As measured, CaCl2 (Pnnm) has a formation enthalpy of -795.7 kJ/mol (298 K, experimental value from the JANAF tables). Calculations on cotunnite-type CaCl2 [Pnma] with WC yield an enthalpy of formation of -2.72 eV per atom.
With DFT-PBEsol, we obtain for rhombohedral CdGa$_4$Sb$_4$Te [R3m] an enthalpy of formation of -0.15 eV per atom.